1. tantalum selenide Ta2Se3 (P2_1/m, no. 11), (110)-oriented surface, 11.9 Å film: r2SCAN (remark: doubtful: the gap is so narrow that the bands may be crossed or inverted) calculated electronic band gap 0.1 eV
2. yttrium oxide Y2O3 (C2/m, no. 12): HISS calculated electronic band gap 6.6 eV [experiment: Y2O3 (Ia-3): band gap 5.5 eV]
3. ZrAg4, (110) film, about 14 Å thick ({210} on the underlying cubic axes), with Au for the outermost Ag: HSE06 calculated electronic band gap 0.0 eV
4. Fr2SnI4, (100) film, about 9 Å thick (on the ordered crystal's own axes), with Cl for the outermost I: HISS calculated electronic band gap 2.0 eV
5. hafnium aluminum boride Hf2AlB6, (10-10)-cut slab, about 9 Å thick ({11-20} on the underlying hexagonal axes), with Zr for the outermost Hf: HSE06 calculated electronic band gap 0.0 eV
6. Ti2Cr2AlGa11 intermetallic (Fmm2, no. 42): PBEsol calculated electronic band gap 0.0 eV
7. Fe4Pd4Ni intermetallic (I4/mmm, no. 139), (001)-oriented surface, 7.2 Å film: PBEsol calculated electronic band gap 0.0 eV
8. barium strontium oxide BaSr3O8 (Immm, no. 71): DD-r2SCANH calculated electronic band gap 6.0 eV
9. (100) CGe2Mo2Y2 surface (C2/m, no. 12), 13.7 Å film: HSE06 calculated electronic band gap 0.0 eV
10. TaIrGe (F-43m), (110) surface, 10.5 Å film: HSE12s calculated electronic band gap 0.0 eV [experiment: bulk TaIrGe (cubic half-Heusler (LiAlSi-type), F-43m): band gap 1.64 eV (ceramic, 300 K, UV-vis diffuse reflectance)]
11. zirconium tantalum sulfide Zr2TaS6 (C2/m, no. 12), 2D sheet, 2 layers: rVV10 calculated electronic band gap 0.0 eV
12. copper mercury oxide CuHgO2 (C2/m, no. 12): PBEsol+DMFT calculated electronic band gap 1.5 eV
13. As3Be2SbSi2 (C2, no. 5): evGW@r2SCAN calculated electronic band gap 1.5 eV
14. CdC4N2H4Cl2 (C2/m): MS-B86bl calculated electronic band gap 2.9 eV
15. VPd2, (100) film, about 12 Å thick: HSE06 calculated electronic band gap 0.0 eV
16. vanadium tungsten germanide V3W3Ge2 (R32, no. 155), (10-10)-oriented surface, 9.8 Å film: HSE06 calculated electronic band gap 0.0 eV
17. HfFeIrGa intermetallic (F-43m, no. 216), (110)-oriented surface, 8.7 Å film: HSE03 calculated electronic band gap 0.0 eV
18. Ru2Ir2Co (R3m), (11-20) surface, 6.7 Å film: r2SCAN (remark: doubtful) calculated electronic band gap 0.0 eV
19. Hf2NiCu3Al2 (P3m1), (11-20) surface, 4.1 Å film: HSE06 calculated electronic band gap 0.0 eV
20. zirconium niobium carbide Zr5NbC5 (C2/m, no. 12), (100)-oriented surface, 4.9 Å film: HSE06 calculated electronic band gap 0.0 eV
21. strontium zinc oxide SrZnO2 (R-3m, no. 166): DD-RSH-CAM calculated electronic band gap 5.4 eV [experiment: SrZnO2 (Pnma): band gap 3.95 eV (nanostructure, optical absorption edge)]
22. calcium sulfide CaS2 (Immm, no. 71): HISS calculated electronic band gap 1.8 eV
23. Fe3Ir8 intermetallic (C2/m, no. 12), (100)-oriented surface, 12.2 Å film: HSE06 calculated electronic band gap 0.0 eV
24. Cd3PbS3Se (Cm, no. 8): PBEsol calculated electronic band gap 1.3 eV
25. LiCu4Zn4 intermetallic (I4/mmm, no. 139): HSE03 calculated electronic band gap 0.0 eV
26. titanium iron arsenide TiFeAs (P-62m, no. 189): rSCAN calculated electronic band gap 0.0 eV
27. (110) HHfN surface (F-43m, no. 216), 5.2 Å film: sX-LDA calculated electronic band gap 1.7 eV
28. lanthanum zinc oxide La4Zn2O (I4/mmm, no. 139), (001)-oriented surface, 7.3 Å film: HSE12 calculated electronic band gap 0.0 eV
29. Ti5Ru4Zn intermetallic (P4/mmm, no. 123), (110)-oriented surface, 8.6 Å film: HISS calculated electronic band gap 0.0 eV
30. tin selenide SnSe5 (C2/m, no. 12): HSE12s calculated electronic band gap 0.8 eV
31. ScPdCu intermetallic (Cmcm, no. 63): HSE06 calculated electronic band gap 0.0 eV
32. (100) HfPTe surface (Immm, no. 71), 10.8 Å film: HSEsol calculated electronic band gap 0.3 eV